Task: estimate the r2SCAN result for AgGa(SeO4)2 in C2/m.
Answer: high-frequency relative permittivity 3.31, ionic permittivity 5.43, refractive index n 1.82, birefringence 0.059, normal-incidence reflectivity from ε∞ 0.085 and electronic contribution to the polarizability 16.6 Å³ per formula unit

Task: estimate the HSE06 result for NbSeO5 in P1.
Answer: high-frequency relative permittivity 3.89, refractive index n 1.97, birefringence 0.314, normal-incidence reflectivity from ε∞ 0.107 and electronic contribution to the polarizability 11.1 Å³ per formula unit

Q: What does r²SCAN and HSE06 give for litidionite (CuNaKSi4O10)?
A: The high-frequency relative permittivity is 2.44, the ionic permittivity is 3.26, the refractive index n is 1.56, the birefringence is 0.051, the normal-incidence reflectivity from ε∞ is 0.048 and the electronic contribution to the polarizability is 17.7 Å³ per formula unit.
Measurements on CuNaKSi4O10 (P-1) find a refractive index of 1.574 (litidionite, triclinic, at 589 nm, single value).

Task: estimate the r2SCAN result for Ta7LuO19 in P-6c2.
Answer: high-frequency relative permittivity 5.06, ionic permittivity 35.6, refractive index n 2.25, birefringence 0.059, normal-incidence reflectivity from ε∞ 0.148 and electronic contribution to the polarizability 45.5 Å³ per formula unit

Q: What does HSE06 give for half-Heusler BiNiSc?
A: The high-frequency relative permittivity is 17.9, the refractive index n is 4.23, the birefringence is 0.000, the normal-incidence reflectivity from ε∞ is 0.382 and the electronic contribution to the polarizability is 12.1 Å³ per formula unit.

Q: What does r²SCAN and r²SCAN+rVV10 give for AlLiTe2 in I-42d?
A: The high-frequency relative permittivity is 5.60, the ionic permittivity is 2.01, the refractive index n is 2.37, the birefringence is 0.054, the normal-incidence reflectivity from ε∞ is 0.165 and the electronic contribution to the polarizability is 17.1 Å³ per formula unit.

Q: What does r2SCAN give for Ta2MgO6 in Pmn21?
A: The high-frequency relative permittivity is 4.83, the ionic permittivity is 68.5, the refractive index n is 2.20, the birefringence is 0.108, the normal-incidence reflectivity from ε∞ is 0.140 and the electronic contribution to the polarizability is 14.2 Å³ per formula unit.
When Ta2MgO6 (P42/mnm) is measured, the refractive index is 2.18 (along c, direct focusing in a polarizing microscope).

Task: estimate the r²SCAN and r²SCAN+rVV10 result for Ba4GeSiS8 in Pmc21.
Answer: high-frequency relative permittivity 4.86, ionic permittivity 10.0, refractive index n 2.20, birefringence 0.086, normal-incidence reflectivity from ε∞ 0.141 and electronic contribution to the polarizability 49.6 Å³ per formula unit

Task: estimate the HSE06 result for MnZnTeSe in R3m.
Answer: high-frequency relative permittivity 6.26, refractive index n 2.50, birefringence 0.040, normal-incidence reflectivity from ε∞ 0.184 and electronic contribution to the polarizability 16.1 Å³ per formula unit

Task: estimate the r²SCAN and r²SCAN+rVV10 result for spinel ZnY2Se4.
Answer: high-frequency relative permittivity 6.79, ionic permittivity 7.83, refractive index n 2.61, birefringence 0.000, normal-incidence reflectivity from ε∞ 0.198 and electronic contribution to the polarizability 29.2 Å³ per formula unit

Task: estimate the r2SCAN result for CsTeF5 in Pnma.
Answer: high-frequency relative permittivity 2.20, ionic permittivity 3.78, refractive index n 1.48, birefringence 0.074, normal-incidence reflectivity from ε∞ 0.038 and electronic contribution to the polarizability 9.54 Å³ per formula unit

Task: estimate the HSE06 result for Nb2O5 in P212121.
Answer: high-frequency relative permittivity 4.22, refractive index n 2.05, birefringence 0.120, normal-incidence reflectivity from ε∞ 0.119 and electronic contribution to the polarizability 12.7 Å³ per formula unit
Measurements on Nb2O5 (B, C2/c) find a refractive index of 2.64 (at 632.8 nm).